MnNi2Sb (manganese nickel antimonide) in No. 131
functional: GGA-PBE
remark: not the ground state
average DOS within approximately ±0.4 eV of the Fermi level: 0.607 states/eV per atom
spin polarisation near the Fermi level: -10.35 %
largest on-site spin moment: 3.508 μ_B

TaMoN2 (tantalum molybdenum nitride) in No. 174, +2% uniaxial deformation along [11-20]
functional: GGA-PBEsol
average DOS within approximately ±0.4 eV of the Fermi level: 0.456 states/eV per atom
E_strained − E_unstrained: 3.898 meV/atom
σ_uniaxial (tensile > 0): 5.783 GPa

CoNi3B2 (cobalt nickel boride) in No. 5
functional: GGA-PBE
average DOS within approximately ±0.4 eV of the Fermi level: 0.827 states/eV per atom
spin polarisation near the Fermi level: -9.74 %
largest on-site spin moment: 0.315 μ_B

Mo5B2Si in I4/mcm, -2.4% biaxial strain in the (001) plane
functional: GGA-PBEsol
average DOS within approximately ±0.4 eV of the Fermi level: 0.595 states/eV per atom
E_strained − E_unstrained: 22.30 meV/atom
average of the two in-plane principal stresses (tension taken as positive): -12.23 GPa

Nb7MoN8 (niobium molybdenum nitride) in No. 25, +1.6% equibiaxial strain in (010)
functional: GGA-PBEsol
average DOS within approximately ±0.4 eV of the Fermi level: 0.255 states/eV per atom
E_strained − E_unstrained: 11.47 meV/atom
average of the two in-plane principal stresses (tension taken as positive): 10.98 GPa

Hf4Ti2C3N3 in No. 6, strained +2.25% in shear between [001] and [010]
functional: GGA-PBE
average DOS within approximately ±0.4 eV of the Fermi level: 0.271 states/eV per atom
E_strained − E_unstrained: 3.308 meV/atom
shear stress: 4.092 GPa

Pd7Se2 (palladium selenide) in No. 14, -3.6% equibiaxial strain in (010)
functional: GGA-PBEsol
average DOS within approximately ±0.4 eV of the Fermi level: 0.574 states/eV per atom
E_strained − E_unstrained: 20.27 meV/atom
average of the two in-plane principal stresses (tension taken as positive): -5.882 GPa

spinel Mg2VO4, alternating spin-up and spin-down (001) planes
functional: LAK
remark: doubtful: the average over energy may be far from the value at the Fermi level itself, and can even change the other way
average DOS within approximately ±0.4 eV of the Fermi level: 0.384 states/eV per atom

ZrNb5CN5 in No. 156, pressure: 8 GPa
functional: r²SCAN
average DOS within approximately ±0.4 eV of the Fermi level: 0.393 states/eV per atom

Nb2W2S7Se in No. 6, -3.6% uniaxial deformation along [100]
functional: GFN1-xTB (tight binding)
remark: doubtful: this method may have relaxed the cell to another structure than the given one
average DOS within approximately ±0.4 eV of the Fermi level: 0.521 states/eV per atom
E_strained − E_unstrained: 9.544 meV/atom
σ_uniaxial (tensile > 0): -5.418 GPa

intermetallic Ni5Cu3In4 in No. 156
functional: GGA-PBEsol
average DOS within approximately ±0.4 eV of the Fermi level: 0.543 states/eV per atom

Mo in No. 139
functional: LAK
average DOS within approximately ±0.4 eV of the Fermi level: 0.761 states/eV per atom

Hf3Ni2Si3 in Cmcm, +1.5% biaxial strain in the (001) plane, other dimensions held
functional: PBE+SOC
average DOS within approximately ±0.4 eV of the Fermi level: 0.483 states/eV per atom

L10 IrNb
functional: GGA-PBE
average DOS within approximately ±0.4 eV of the Fermi level: 0.843 states/eV per atom

InGaSeTe in No. 8
functional: GGA-PBE
average DOS within approximately ±0.4 eV of the Fermi level: 0.402 states/eV per atom

Ta4NbVC2N4 in No. 156
functional: GGA-PBEsol
average DOS within approximately ±0.4 eV of the Fermi level: 0.425 states/eV per atom

VSnS4 (vanadium tin sulfide) in No. 10, +1.5% (100) biaxial strain, out-of-plane dimension fixed
functional: PBE+D3(BJ)
remark: not the ground state
average DOS within approximately ±0.4 eV of the Fermi level: 0.537 states/eV per atom
largest on-site spin moment: 0.808 μ_B
E_strained − E_unstrained: 4.625 meV/atom
average of the two in-plane principal stresses (tension taken as positive): 2.368 GPa

intermetallic V4Co3Ni5Sn4 in No. 215
functional: r²SCAN
remark: doubtful: the average over energy may be far from the value at the Fermi level itself, and can even change the other way
average DOS within approximately ±0.4 eV of the Fermi level: 0.860 states/eV per atom

CsPd2F5 in Imma, +2.25% biaxial strain in the (001) plane
functional: GGA-PBE
average DOS within approximately ±0.4 eV of the Fermi level: 0.551 states/eV per atom
E_strained − E_unstrained: 3.027 meV/atom
average of the two in-plane principal stresses (tension taken as positive): 1.165 GPa

GaAlBAs3 in No. 186
functional: DFT-LDA
average DOS within approximately ±0.4 eV of the Fermi level: 0.377 states/eV per atom

AlB2As3 in No. 156, +1.6% (0001) biaxial strain, out-of-plane dimension fixed
functional: DFT-LDA
average DOS within approximately ±0.4 eV of the Fermi level: 0.209 states/eV per atom
E_strained − E_unstrained: 7.843 meV/atom
average of the two in-plane principal stresses (tension taken as positive): 4.525 GPa

TiPt6Si6 (titanium platinum silicide) in No. 191, pressure: 10 GPa
functional: SCAN
average DOS within approximately ±0.4 eV of the Fermi level: 0.460 states/eV per atom
spin polarisation near the Fermi level: 7.64 %
largest on-site spin moment: 0.556 μ_B

CoNi3Si2 (cobalt nickel silicide) in No. 11, +1.2% equibiaxial strain in (001)
functional: GGA-PBEsol
average DOS within approximately ±0.4 eV of the Fermi level: 0.519 states/eV per atom
E_strained − E_unstrained: 3.088 meV/atom
average of the two in-plane principal stresses (tension taken as positive): 3.939 GPa

pyrite-type RhSe2 in Pa-3
functional: PBE+D3(BJ)
average DOS within approximately ±0.4 eV of the Fermi level: 0.666 states/eV per atom

CuO2 (copper oxide) in No. 227
functional: GGA-PBEsol
average DOS within approximately ±0.4 eV of the Fermi level: 1.108 states/eV per atom
largest on-site spin moment: 0.000 μ_B

CoNi4Si10 (cobalt nickel silicide) in No. 71, -1% equibiaxial strain in (100)
functional: GGA-PBEsol
average DOS within approximately ±0.4 eV of the Fermi level: 0.216 states/eV per atom
E_strained − E_unstrained: 2.261 meV/atom
average of the two in-plane principal stresses (tension taken as positive): -2.813 GPa

ThCr2Si2-type LaCo2P2, alternating spin-up and spin-down (100) planes
functional: GGA-PBE
average DOS within approximately ±0.4 eV of the Fermi level: 0.842 states/eV per atom
largest on-site spin moment: 0.000 μ_B
ΔE vs. the FM-initialized calculation: 29.98 meV per Co atom
lab value: LaCo2P2 (tetragonal ThCr2Si2-type, I4/mmm): ordered moment = 0.44 μB (for Co, neutron powder diffraction)

GeS in No. 194
functional: optB88-vdW
average DOS within approximately ±0.4 eV of the Fermi level: 0.103 states/eV per atom

Hf2Zr3TiN6 (hafnium zirconium titanium nitride) in No. 8, +1% equibiaxial strain in (001)
functional: GGA-PBE
average DOS within approximately ±0.4 eV of the Fermi level: 0.351 states/eV per atom

SnSi2 (tin silicide) in No. 12, keeping the GeSi2 lattice
functional: AM05
average DOS within approximately ±0.4 eV of the Fermi level: 0.131 states/eV per atom

intermetallic Pd2Au7Sn3 in No. 156
functional: GGA-PBE
average DOS within approximately ±0.4 eV of the Fermi level: 0.311 states/eV per atom

OsRh3B8 (osmium rhodium boride) in No. 38
functional: r²SCAN
average DOS within approximately ±0.4 eV of the Fermi level: 0.388 states/eV per atom